formula & symmetry & system & functional & remark & result & observed \\
\hline
β-silicon nitride & - & (0001)-oriented surface, 4.4 Å slab & PBEsol & - & theoretical bandgap energy 1.16 eV & bulk Si3N4 (amorphous): band gap = 5.0 eV (approximate value) \\
manganese(II) oxide (MnO) & R-3m & neutral missing Mn atom, +4.5% biaxial strain in the (0001) plane, 32-atom supercell & PBE & - & average outward displacement of the defect's nearest neighbors 0.233 Å; displacement d_max of the most displaced host atom 0.491 Å & - \\
Pb2SnS2Se & I4mm & - & PET-OMat-S (machine-learned potential) & - & average volume per atom 27.8 Å³ per atom & - \\
CaAl2Si2 & - & (11-20)-oriented film, about 8 Å thick, with strontium in place of the outermost calcium & PBEsol & - & theoretical smallest direct gap 0.688 eV & - \\
MoSi & P213 & (001)-oriented surface, 7.3 Å slab & PBE & - & work function 4.20 eV & - \\
WMo2S3Se3 & Cm & Br on the Se site (next to 3 Mo), 1-in-9 replacement & WC & - & theoretical max. energy gap near EF 0.580 eV; theoretical energy separation between the highest filled and lowest empty states 0.000 eV & - \\
Mg2ZnO3 & I4/mmm & N on the O site (next to 2 Mg and 4 Zn), 16.7% N-doped, under +0.75% (001) epitaxial strain & PBE & doubtful & total magnetic moment per cell 0.001 Bohr magnetons; maximum site-projected spin moment 0.000 Bohr magnetons & - \\
AgCdSb3 & I4mm & atomically thin sheet, layer count 3 & LDA & doubtful & work function 4.84 eV & - \\
GaBiSb6Se4Te8 & - & atomically thin sheet & PET-OMat-S (machine-learned potential) & - & E_form -0.21 eV per atom & - \\
magnesium metasilicate (MgSiO3) & C2/m & (001)-oriented surface, 22.1 Å slab & PBEsol & - & electron affinity χ 3.28 eV & - \\
silica (SiO2) & P21 & (100)-oriented surface, 13.1 Å slab & PBE & - & average nearest-neighbor distance 1.603 Å; z_max − z_min of the slab's atomic positions 12.01 Å; minimum atomic pair distance r_min 1.545 Å & - \\
TiPtSi2 & Pmn21 & - & LDA & - & DOS within ~0.2 eV of EF 0.431 states/eV per atom & - \\
Tl3AsSe3 & R3m & (11-20) surface, 4.9 Å film & PET-MAD-S 1.6 (machine-learned potential) & - & surface energy γ 0.21 J m⁻² & - \\
Y2Si3N4O3 melilite & - & (100)-oriented surface, 11.5 Å slab & PBEsol & - & theoretical smallest direct gap 1.663 eV & - \\
FeNiB2 & Pmn21 & (100)-oriented surface, 7.7 Å slab & PBEsol & doubtful & work function 5.19 eV & - \\
TaS2 & R-3m & sheet, 3 layers & LDA & doubtful: the differences between the cells may be largely numerical noise or rounding & DOS within ~0.2 eV of EF 0.496 states/eV per atom & - \\
MgCdCl4 & C2/m & atomically thin sheet, layer count 2 & PBE+D3(BJ) & - & IP 7.88 eV & - \\
GeSiS4 & I-4 & - & PBEsol & - & average volume per atom 22.6 Å³ per atom & - \\
La2SbBi & R-3m & neutral Bi on the Sb site, supercell of 28 atoms & LDA & - & DOS within ~0.4 eV of EF 0.194 states/eV per atom & - \\
ZrTiN2I2 & Pmm2 & sheet, 2 layers & r2SCAN+rVV10 & doubtful & IP 5.60 eV & - \\
boron nitride (BN) & P-6m2 & atomically thin sheet, layer count 4 & rev-vdW-DF2 & - & cleavage energy 0.39 J m⁻² & - \\
TaW & P2/m & (010)-oriented surface, 11.3 Å slab & r2SCAN & - & surface energy γ 3.02 J m⁻² & - \\
K2PdBr4 & P4/mmm & - & PBEsol & doubtful & static dielectric constant ε0 5.7 & - \\
moissanite-6H (silicon carbide) & - & - & HSE06 & - & theoretical max. energy gap near EF 2.922 eV; theoretical energy separation between the highest filled and lowest empty states 2.922 eV & band gap = 3.02 eV (6-layer polytype, an indirect gap, less the exciton's binding energy, at 4.2 K, by photoluminescence) \\